Simulation summary

formula & space group & system & experiment & theory & remark & result \\
\hline
Sn3CuBiSe5 & P3m1, No. 156 & - & - & HSE & with spin-orbit coupling & energy above competing phases 47 meV/atom \\
Bi2Se3O10 & C2/c, No. 15 & - & volume 14.59 Å³/atom (173 K, diffraction) & HSE & - & volume 15.6 Å³/atom \\
AlBe2NaO4 & R-3m, No. 166 & - & - & r²SCAN & - & bulk modulus 178 GPa \\
VCrFe2O6 & R3, No. 146 & - & - & r²SCAN+U & - & lowest optical vibration at Γ in either order 188 cm⁻¹; spin-phonon shift at Γ 44 cm⁻¹ \\
Sc3SbSe6 & C2/m, No. 12 & - & - & HSE & - & calculated band gap 2.06 eV \\
Cu3SeS2 & Imm2, No. 44 & start: PBEsol & - & G0W0 from PBEsol & - & lifetime of holes at 2 eV by G0W0 from PBEsol 2.4 fs; inelastic mean free path of holes at 2 eV by G0W0 from PBEsol 0.5 nm; inelastic mean free path of electrons at 5 eV by G0W0 from PBEsol 3.4 nm \\
AlScDy2O6 & P2_1/c, No. 14 & - & - & HSE & 4f levels left out & calculated least direct gap 6.49 eV \\
Bi2Ir3SeS & R3m, No. 160 & - & - & r²SCAN & - & shear modulus 41 GPa; Young's modulus 107 GPa \\
Hf8AgLaCa2Ba4O24 & Pm, No. 6 & - & - & r²SCAN & - & shear modulus 89 GPa; Young's modulus 225 GPa \\
SiB4CP4 & R3m, No. 160 & temperature: 300 & - & r²SCAN & - & lattice thermal conductivity in its best direction at 300 K by the Boltzmann equation in r2SCAN 373.77 W/(m K); mean lattice thermal conductivity with one isotope of each element at 300 K by the Boltzmann equation in r2SCAN 360.87 W/(m K); share of the heat-carrying phonons' scattering that is by four-phonon collisions at 300 K by the Boltzmann equation in r2SCAN 1.9 %; free path beyond which half of the heat is carried at 300 K by the Boltzmann equation in r2SCAN 424.0 nm; lattice thermal conductivity along a at 300 K by the Boltzmann equation in r2SCAN 373.77 W/(m K); lattice thermal conductivity along b at 300 K by the Boltzmann equation in r2SCAN 373.77 W/(m K) \\
spinel Ni2GeO4 & - & - & - & r²SCAN+U & - & density 6.03 g/cm³; energy above competing phases -49 meV/atom \\
Hf3Ti2TaN6 & P-6m2 & - & - & r²SCAN & - & spread of the superconducting gap over the Fermi surface in r2SCAN 57 %; coherence length without defects in r2SCAN 21 nm; London penetration depth without defects 74 nm; product of λ and the phonons' mean square energy in r2SCAN 1150 meV²; logarithmic mean energy of the phonons that couple in r2SCAN 27.3 meV \\
Y3CN & P3m1, No. 156 & - & - & r²SCAN & the magnetic order is undecided & largest atomic moment 0.03 μB; magnetisation 0.04 T; size of the spin polarisation at Fermi level 24 % \\
InNb4Ti2Zr & P4mm, No. 99 & - & - & r²SCAN+rVV10 & - & volume 18.7 Å³/atom \\
Ga2MgSiAs4 & I-4, No. 82 & - & - & r²SCAN+rVV10, without spin-orbit coupling, over all directions & - & mean electron effective mass 0.14 m_e \\
Sc2MgO4 & Fd-3m, No. 227 & - & - & HSE & - & calculated band gap 5.73 eV \\
SrRh2Bi2 & P4/nmm & (102) surface & - & r²SCAN & - & surface energy 0.75 J/m2 \\
Cs2NpO4 & I4/mmm & temperature: 300 & - & r²SCAN+U & without scattering by spins & lattice thermal conductivity in its best direction at 300 K by the Boltzmann equation in r2SCAN+U 5.97 W/(m K); mean lattice thermal conductivity with one isotope of each element at 300 K by the Boltzmann equation in r2SCAN+U 4.41 W/(m K); lattice thermal conductivity along a at 300 K by the Boltzmann equation in r2SCAN+U 5.97 W/(m K); lattice thermal conductivity along b at 300 K by the Boltzmann equation in r2SCAN+U 5.97 W/(m K); lattice thermal conductivity along c at 300 K by the Boltzmann equation in r2SCAN+U 1.22 W/(m K) \\
Re2B & C2/m, No. 12 & - & - & r²SCAN & - & formation energy -0.25 eV/atom \\
Ta2PbO6 & Pm, No. 6 & - & - & r²SCAN & - & formation energy -2.75 eV/atom \\
Sn2SbO6 & P4_2/mnm, No. 136 & - & - & r²SCAN, for the best-conducting or the mean polarisation & - & energy of the lowest plasmon for the best-conducting or the mean polarisation 1.30 eV \\
Ga2In2SiTe4 & P-4, No. 81 & - & - & r²SCAN+rVV10 & - & formation energy -0.33 eV/atom \\
MgPd3O7 & R-3 & - & - & r²SCAN+rVV10 & - & formation energy -0.94 eV/atom \\
chalcopyrite AlLiTe2 & - & - & - & r²SCAN+rVV10 & - & density 4.05 g/cm³; energy above competing phases -56 meV/atom; cohesive energy 3.42 eV/atom \\